Within HSE03, trigonal ScGaAlN3(11-20) [P3m1] (4.8 Å film) is found to have a calculated bandgap energy of 2.23 eV.

The (110) surface of TiRhCoAl [P4mm] (8.5 Å film) was studied in optB88-vdW, where its calculated bandgap energy equals 0.00 eV.

Within LAK, β-NaFeO2-type magnesium silicon nitride(010) (16.2 Å film) is found to have a calculated bandgap energy of 3.60 eV. As measured, bulk MgSiN2 (Pna21) has a band gap of 5.6 eV (X-ray emission and absorption).

tetragonal CsAgCl2 [P4/mmm] was studied in PBEsol0, where its calculated bandgap energy equals 3.57 eV. Experiment gives CsAgCl2 (Cmcm) a band gap of 4.17 eV (powder, UV-vis absorption).

Within PBEsol, fluorite-type platinum dialuminide(110) (8.3 Å film) is found to have a calculated bandgap energy of 0.00 eV. Measurements on bulk PtAl2 (Fm-3m) find a band gap of 0 eV (a metal, no gap).

Within PBEsol, tetragonal Ru2Al3 [I4/mmm] is found to have a calculated bandgap energy of 0.00 eV.

Within HSE06@PBE, orthorhombic GeSnO4(010) [Cmmm] (6.6 Å film) is found to have a calculated bandgap energy of 2.71 eV.

niccolite (nickel arsenide) was studied in vdW-DF-C09, where its calculated bandgap energy equals 0.00 eV. Measurements on it find a band gap of 0 eV (niccolite, metallic, no gap).

A sheet of gamma-InSe [R3m] (1 layer) was studied in optB88-vdW, where its calculated bandgap energy equals 1.54 eV. In the lab, InSe (rhombohedral gamma, R3m) shows a band gap of 1.34 eV (few layers, 12 nm, photoluminescence).

Within PBE, the (10-10) surface of InAlS3 [R-3] (5.5 Å film) is found to have a calculated bandgap energy of 1.75 eV.

Hf3SnSe8 [P-3m1] was studied in r2SCAN+rVV10, where its calculated bandgap energy equals 0.00 eV.

wurtzite silicon carbide was studied in HSE06@PBE, where its calculated bandgap energy equals 3.24 eV. Measurements on it find a band gap of 3.2 eV (2H).

Within HSE06@PBE, a two-dimensional crystal of monoclinic In2TeSe [Cm] (2 layers) is found to have a calculated bandgap energy of 1.54 eV.

Within PBE, the (001) surface plane of orthorhombic bismuth selenochloride (BiSeCl) [Pnma] (15.6 Å film) is found to have a calculated bandgap energy of 1.66 eV.

Within HSE06@PBE, rhombohedral MgZnSe2(11-20) [R3m] (4.1 Å film) is found to have a calculated bandgap energy of 3.68 eV.

monoclinic Pb2Si3C5 [C2] was studied in HSE06@PBE, where its calculated bandgap energy equals 2.47 eV.

monoclinic MgCd3O4(010) [Cm] (7.1 Å film) was studied in LDA, where its calculated bandgap energy equals 1.01 eV.

The (10-10) surface plane of hexagonal molybdenum mononitride (MoN) [P63/mmc] (4.9 Å film) was studied in PBE, where its calculated bandgap energy equals 0.00 eV. In experiments on bulk MoN (P63mc), the band gap is 0 eV (a metal, no gap).

cubic KRbMn2F6 [Fm-3m] was studied in HSE06 (remark: not the ground state), where its calculated bandgap energy equals 4.05 eV.

Within HSE06@PBE, a two-dimensional crystal of monoclinic BiSbTe3 [P2/m] (1 layer) is found to have a calculated bandgap energy of 1.23 eV.

The (10-10) surface plane of aluminum nitride (AlN) (10.7 Å film) was studied in LDA, where its calculated bandgap energy equals 2.70 eV. Experimentally, bulk AlN (2H, P63mc) has a band gap of 6.2 eV (300 K).

Within PBE0, trigonal SnSi5 [P3m1] (remark: doubtful: the step to a band edge, which was taken from another method's bands, may not hold here) is found to have a calculated bandgap energy of 1.24 eV.

triclinic AlGa2PAs2 [P1] was studied in HSE06@PBE, where its calculated bandgap energy equals 2.04 eV.

Within LDA (VWN), ScGaO3 [R-3] is found to have a calculated bandgap energy of 4.13 eV.

Within LDA, tetragonal LaNi2Ge2(100) [I4/mmm] (4.2 Å film) is found to have a calculated bandgap energy of 0.00 eV. In the lab, bulk LaNi2Ge2 (I4/mmm) shows a band gap of 0 eV (a metal, no gap).

Within HSE06@PBE, a two-dimensional crystal of monoclinic BiSb3Se3Te3 [Pm] (1 layer) is found to have a calculated bandgap energy of 1.03 eV.

The (11-20) surface of Al2O3 [R3m] (10.6 Å film) was studied in r²SCAN, where its calculated bandgap energy equals 3.96 eV. In the lab, bulk Al2O3 (sapphire, R-3c) shows a band gap of 8.86 eV (perpendicular orientation).

The (010) surface plane of monoclinic hafnium titanate (HfTiO4) [P21/m] (5.5 Å film) was studied in HSE06, where its calculated bandgap energy equals 5.30 eV. As measured, HfTiO4 (orthorhombic, Pbcn) has an optical gap of 3.42 eV (nanostructure, nanocrystalline sputtered film, allowed indirect transition, optical transmission).

tetragonal SrBaZr2O6 [P4/mmm] was studied in PBEsol, where its calculated bandgap energy equals 3.19 eV.

The (110) surface plane of indium(III) arsenide (InAs) (4.3 Å film) was studied in PBEsol, where its calculated bandgap energy equals 1.51 eV. In the lab, bulk InAs (zinc blende, F-43m) shows a band gap of 0.42 eV.

orthorhombic GeSi7 [Fmm2] was studied in PBE, where its calculated bandgap energy equals 0.52 eV.

Within PBE0@PBE, beta-digallium triselenide(010) [Cc] (11.7 Å film) is found to have a calculated bandgap energy of 2.90 eV. Experiment gives bulk Ga2Se3 (β, Cc) a band gap of 1.98 eV (300 K, electrical).